Calculated properties

DFT-HSE06 run on Pd3Ag2AuO6 (space group P2/m) (remark: without LO-TO splitting) finished: highest Γ-point phonon frequency = 635 cm-1
DFT-PBEsol run on trigonal CoBi2O6 (space group P-31m), +1.6% uniaxial deformation along [0001] finished: magnetic moment per atom = 0.3 μ_B/atom
DFT-r2SCAN run on tetragonal CuInCl4 (space group I-4) finished: formation enthalpy = -1.1 eV per atom
DD-r2SCANH run on AgSbSe2 (space group Pnma), on the lattice of AgSbS2 finished: calculated minimum direct band gap = 1.518 eV
DFT-HSE06 run on tetragonal Gd2AsO2 (space group I4/mmm) finished: lowest optical-branch frequency at the BZ center (negative for an imaginary mode) = 66.77 cm-1
DFT-HSE06 run on tetragonal ZrNi2Si2 (space group I4/mmm), -1.2% equibiaxial strain in (001) (remark: without LO-TO splitting) finished: highest Γ-point phonon frequency = 491 cm-1
SOGGA run on orthorhombic Sr2Au4ZnGaIn2 (space group C222) finished: volume = 22 Å3/atom
DFT-HSE06 run on orthorhombic TaVIr2O8 (space group Immm) finished: calculated energy gap = 0.0 eV
DFT-PBEsol run on ScRhTe (space group F-43m), +2.25% biaxial strain in the (001) plane finished: lowest optical-branch frequency at the BZ center (negative for an imaginary mode) = 165.3 cm-1
DFT-r2SCAN run on monoclinic CoTe5 (space group P2/m) (remark: doubtful) finished: DOS within ~0.2 eV of EF = 0.467 states/eV per atom
DFT-PBEsol run on rhombohedral Be3MgS2Se2 (space group R3m) finished: bulk modulus B = 74 GPa
DFT-HSE06 run on monoclinic Ca2ZrSnN4 (space group P2/m) finished: calculated minimum direct band gap = 2.253 eV
r2SCAN+rVV10 run on CsNaK2I4 (space group P2/m) finished: average electron effective mass = 0.34 m_0
DFT-PBEsol run on monoclinic Rb3At2IBr3Cl3 (space group Cm) finished: average electron effective mass = 0.74 m_0
DFT-r2SCAN run on orthorhombic ZrTa3Ga2 (space group Fmm2) finished: lattice constant a = 5.166 Å, lattice parameter b = 9.071 Å, lattice parameter c = 8.953 Å, ρ = 12.25 g/cm3, ⟨dNN⟩ = 2.679 Å
MACE-MPA-0 (machine-learned potential) run on monoclinic ordered K0.5Rb0.5IO3 (space group Pm) finished: formation enthalpy = -1.2 eV per atom
DFT-r2SCAN run on Pb2HgS3 (space group C2/m) finished: formation enthalpy = -0.5 eV per atom
r2SCAN+rVV10 run on tetragonal MnGaGe (space group P4/nmm), -1.2% equibiaxial strain in (100) finished: magnetic moment per atom = 0.9 μ_B/atom [experiment: unstrained MnGaGe (P4/nmm): saturation moment per atom 0.5533 μB (4.2 K, saturation magnetization)]
DFT-PBEsol run on tetragonal BaCu2AsP (space group I4mm) finished: volume = 19 Å3/atom
rVV10 run on Y2In2Se3S3 (space group Cm) finished: volume = 28 Å3/atom
PET-OMat-S (machine-learned potential) run on tetragonal YAg2Si2 (space group I4/mmm) finished: formation enthalpy = -0.4 eV per atom
r2SCAN+D3(BJ)-ATM run on monoclinic AgAlSO5 (space group C2/c) (remark: doubtful: it includes the strain energy of another functional's geometry) finished: formation enthalpy = -1.8 eV per atom
TASK run on Ga5P2Sb3 (space group I-4m2) finished: average electron effective mass = 0.09 m_0
MS1 run on tetragonal Ag2HgSiS4 (space group I-42m) finished: calculated minimum direct band gap = 0.927 eV
DFT-PBEsol run on rhombohedral ordered Cd0.25Zn0.75Se0.5Te0.5 (space group R3m) finished: elastic stiffness c44 = 18.52 GPa, νH = 0.321, aggregate compressional wave velocity VP = 3.766 km s⁻¹, speed of sound (shear waves, polycrystal) = 1.934 km s⁻¹, Debye temperature (elastic) = 216.2 K
DFT-r2SCAN run on monoclinic ordered Mg0.6Hg0.4Se0.6Te0.4 (space group Cm) finished: speed of sound (shear waves, polycrystal) = 1.679 km s⁻¹, Debye temperature (elastic) = 180.7 K
PET-OMAD-S (machine-learned potential) run on theta-alumina finished: volume = 9 Å3/atom [experiment: volume 9.37 Å³/atom (diffraction)]
DFT-PBEsol run on trigonal CuAsS (space group P-3m1) finished: lowest optical-branch frequency at the BZ center (negative for an imaginary mode) = 52.08 cm-1
HSE03 run on hexagonal Ti2CAs (space group P6_3/mmc) finished: calculated energy gap = 0.0 eV
DFT-HSE06 run on rhombohedral Sn2InN (space group R-3m) finished: volume = 21 Å3/atom
DFT-PBEsol run on tetragonal LaTi2Zn (space group P4/mmm) finished: volume = 19 Å3/atom
DFT-HSE06 run on tetragonal Li2TlAsTe4 (space group I-42m) finished: volume = 32 Å3/atom